First-principles data

tetragonal Cu2GePbSe4 (I-4), ε_biax = -1.5% in the (001) plane / PET-OMAD-S (machine-learned potential) / volume: 24.5 Å³ per atom
tetragonal ordered HgSe0.8Te0.2 (I-4m2) / PET-OMat-S (machine-learned potential) / bulk modulus: 39 GPa
tetragonal Hf5Te4 (I4/m) / r2SCAN / density: 10.74 g/cm³ / mean distance to the nearest neighbour: 2.923 Å / lattice constant a: 10.70 Å / lattice constant c: 3.787 Å / mean distance from the Hf site to its first shell of neighbours: 3.007 Å
orthorhombic ordered Hf0.75Zr0.25O2 (Amm2), ε_biax = +1.5% in the (010) plane / PBEsol / volume: 11.1 Å³ per atom
trigonal HfSSe (P-3m1), pressurized to 2 GPa / rev-vdW-DF2 / lattice constant a: 3.636 Å / lattice constant c: 11.62 Å / density: 7.224 g/cm³ / mean distance to the nearest neighbour: 2.596 Å; vs measured: HfSSe (CdI2 type, P-3m1) at ambient pressure: a = 3.694 Å
cubic Cr2Te4Zn (Fd-3m) / PBE / formation energy: -0.27 eV per atom
GeSb4SnTe8, 2D sheet / PBE (remark: doubtful) / electron affinity: 4.89 eV
theta-Al2O3, sheared by +2.25% between the [001] and [010] axes / MACE-MPA-0 (machine-learned potential) (remark: without LO-TO splitting) / highest zone-center phonon: 796 cm⁻¹; vs measured: unstrained Al2O3 (corundum, R-3c): highest zone-centre phonon 751 cm⁻¹ (ceramic, Raman backscattering)
Sc2InN3 (I4/mmm) / PBE / volume: 12.0 Å³ per atom
Mg3CdZn4O8 (Pm), +1.5% biaxial strain in the (001) plane / MACE-MPA-0+D3(BJ) (machine-learned potential) / energy relative to the unstrained cell: 3.087 meV/atom / mean in-plane stress, positive in tension: 2.566 GPa
MgZnO2 (P-6m2), -2.25% biaxial strain in the (10-10) plane, other dimensions held / PBEsol / electron effective mass: 0.25 electron masses
WMoS4, sheet, +1.5% uniaxial strain in its plane, at right angles to a shortest lattice vector / PET-OMat-S (machine-learned potential) / lowest optical phonon at the zone centre (negative if imaginary): 141.1 cm⁻¹
trigonal ordered AlSe0.5S0.5 (P-3m1), P3m1 ordering, 0% unlike pairs / PBE+D3(BJ) / volume: 23.0 Å³ per atom
GeSiCSn (P3m1) / LDA / formation energy: 0.23 eV per atom
orthorhombic AlAs2In2Sb (Imm2), uniaxial strain ∥ [001]: +1% / LDA / energy relative to the unstrained cell: 0.419 meV/atom / uniaxial stress, positive in tension: 0.496 GPa
monoclinic Al3InN2P2 (Pm) / PBE / shear modulus (Hill average): 57.00 GPa / Young's modulus (Hill average): 145.9 GPa / Poisson's ratio (Hill average): 0.280 / Vickers hardness (empirical estimate): 8.607 GPa / longitudinal speed of sound in a polycrystal: 7.145 km/s / transverse speed of sound in a polycrystal: 3.953 km/s
orthorhombic HS2Sc (Cmc21), ε_biax = +1% in the (010) plane / PET-OMat-S+D3(BJ) (machine-learned potential) / energy relative to the unstrained cell: 1.215 meV/atom / mean in-plane stress, positive in tension: 1.042 GPa
rutile O2Sn (P42/mnm) / LDA+U / bulk modulus: 189 GPa; vs measured: bulk modulus 218 GPa (cassiterite, isothermal)
monoclinic ordered Sn0.75Ge0.25O (C2/m), +3% uniaxial deformation along [001], cell otherwise fixed / rev-vdW-DF2 / electron effective mass: 0.33 electron masses
cubic HgSnZn2 (F-43m) / PBEsol / density of states within about 0.2 eV of the Fermi level: 0.381 states/eV per atom / mean Fermi velocity: 11.37 10⁵ m/s
rhombohedral Sb, uniaxial strain ∥ [1-100]: -0.75% / SevenNet-l3i5 (machine-learned potential) / volume: 32.0 Å³ per atom; vs measured: unstrained Sb (R-3m): volume 30.20 Å³/atom (diffraction)
rhombohedral O8SiWZr2 (R3m), uniaxial strain ∥ [0001]: +1.5% / PBEsol / volume: 26.0 Å³ per atom
orthorhombic Cu3In2Ni3Sb2 (Pmm2), ε_biax = -3.6% in the (001) plane / r2SCAN / calculated band gap: 0.00 eV
YIn5N6 (P-3m1) / PBEsol / volume: 12.9 Å³ per atom